Simulation summary

Calculations on TiMoCo6 (P-6m2) (-1% biaxial strain in the (0001) plane) with DFT-PBEsol yield a volume per atom of 10.9 A^3/atom.
Calculations on Li2CuIn (F-43m) with MACE-MPA-0 (machine-learned potential) yield a volume per atom of 16.0 A^3/atom.
As measured, unstrained TaCo3 (Pm-3m) has a volume of 12.36 Å³/atom (diffraction). With DFT-r2SCAN, we obtain for γ′-TaCo3 (+3% uniaxial strain along [111]) a volume per atom of 11.9 A^3/atom.
Calculations on La4Rh4InPb (C2/m) with optPBE-vdW yield a volume per atom of 24.3 A^3/atom.